First-principles data

crystal & symmetry & system & functional & remark & result & experiment \\
\hline
Co8Pt & I4/mmm & -0.5% uniaxial strain along [110] & MEAM (force field) & - & volume 12 Å³/atom & - \\
Ta2MoO6 & P-31m & - & PBEsol+U & - & volume 12 Å³/atom & - \\
BaCoO2 & P4/nmm & - & PBEsol & not the ground state & energy of formation -1.7 eV/atom & - \\
BaZnO2 & No. 152 & uniaxial strain ∥ [0001]: -1% & rigid-ion Morse (force field) & - & volume 17 Å³/atom & unstrained BaZnO2 (P3121): volume = 16.84 Å³/atom (diffraction) \\
Ba3ScAlO6 & No. 65 & - & HSE06 & - & energy relative to the Cmcm order 2.639 meV/atom & - \\
Y2ZnSi & No. 123 & - & rVV10+U & - & mean Fermi velocity 3.767 10⁵ m/s & - \\
Pd2Co3Ni2 & No. 160 & (11-20) plane strained biaxially by -3%, remaining dimensions unchanged & PBEsol & - & net moment 1.0 μB/atom & - \\
C18H10Cl2O2Te2 & No. 2 & - & r2SCAN+rVV10 & - & mean electron mass 2.83 m_e & - \\
CrCoF6 & No. 148 & - & PBEsol & - & transverse speed of sound in a polycrystal 3.139 km/s; elastic Debye temperature 451.2 K & - \\
Ti4HfSiN2 & P-6m2 & - & r2SCAN & - & density 6.551 g/cm³; mean distance to the nearest neighbour 2.274 Å; lattice constant a 3.006 Å; lattice constant c 13.80 Å; mean distance from the Hf site to its 12 nearest neighbours 3.052 Å & - \\
C8H10N2O3 & Cc & at 4 GPa & rVV10 & - & lowest optical phonon at the zone centre (negative if imaginary) 73.90 cm⁻¹ & - \\
Pb4SbBr5 & C2/m & on the lattice of Ba4SbBr5 & HSE06 & - & mean distance to the nearest neighbour 2.992 Å; mean distance from the Pb site to its 6 nearest neighbours 3.313 Å & - \\
TlErS2 & P63/mmc & - & HISS & - & net moment 0.7 μB/atom & - \\
SrGa2P2 & No. 194 & - & r2SCAN & - & energy of formation -0.8 eV/atom & - \\
Ba2UCuS6 & Fm-3m & - & SevenNet-l3i5 (machine-learned potential) & - & shear modulus (Hill average) 15.87 GPa; Young's modulus (Hill average) 43.98 GPa; elastic constant C11 81.87 GPa; elastic constant C12 55.03 GPa; elastic constant C44 17.76 GPa; Poisson's ratio (Hill average) 0.385 & - \\
Fe7Mn3 & P3m1 & - & PBEsol & - & volume 10 Å³/atom & - \\
RbKBrI & No. 123 & (110) biaxial strain, ε = -0.8% & PBE0@PBE & - & calculated band gap 5.9 eV & - \\
Cs2SiF6 & No. 225 & - & PBEsol & - & static permittivity 6 & - \\
Hf6NO & No. 148 & - & OFR2 & - & density of states within about 0.4 eV of the Fermi level 0.523 states/eV per atom & - \\
Sr4TiRuO8 & No. 65 & - & r2SCAN & - & density of states within about 0.4 eV of the Fermi level 0.203 states/eV per atom; spin polarisation near the Fermi level -99.03 %; largest spin moment on one atom 1.430 μB & - \\
Na3CaYSe4 & No. 215 & - & PET-OMat-S (machine-learned potential) & - & shear modulus (Hill average) 9.49 GPa; Young's modulus (Hill average) 26.03 GPa; elastic constant C11 46.83 GPa; elastic constant C12 27.14 GPa; elastic constant C44 9.26 GPa; Poisson's ratio (Hill average) 0.371 & - \\
Ru6Ga5Sn & No. 65 & - & r2SCAN & - & energy of formation -0.3 eV/atom & - \\
HgCd3Zn4Te8 & No. 160 & +2.4% shear deformation between [0001] and [1-100] & AK13 & - & calculated smallest direct gap 1.397 eV & - \\
Sc2Ti2BiSb & No. 107 & - & r2SCAN & - & density of states within about 0.4 eV of the Fermi level 1.056 states/eV per atom & - \\